Simulation summary

CdCN2 in R-3m was studied in DFT-PBE, where its volume equals 13.7 Å³ per atom. In the lab, it shows a volume of 13.10 Å³/atom (diffraction).
CrFeRhGe in I-4m2 was studied in DFT-r2SCAN, where its energy of formation equals -0.14 eV per atom.
Within DFT-r2SCAN, tetragonal Re₂LaB₂ in I4/mmm is found to have a volume of 17.2 Å³ per atom.
Within DFT-PBE, AuCu3-type Pd₃Np is found to have an energy of formation of -0.48 eV per atom.
triclinic Bi₂Si₂O₇ in P-1 was studied in DFT-r2SCAN, where its energy of formation equals -2.26 eV per atom.
tetragonal thallium tetrafluoroaluminate (TlAlF₄) in P4/mmm was studied in DFT-HSE06, where its theoretical least direct gap equals 5.51 eV.
Within r²SCAN+rVV10, trigonal Sc₂CBr₂ in P-3m1 is found to have a density of 4.37 g/cm³, an energy above competing phases of -56 meV/atom and a cohesive energy of 5.35 eV/atom.
Within DFT-r2SCAN, hexagonal yttrium disilicide (YSi₂) in P6/mmm is found to have a volume of 19.1 Å³ per atom. Measurements on YSi2 (P6/mmm) find a volume of 17.71 Å³/atom (diffraction).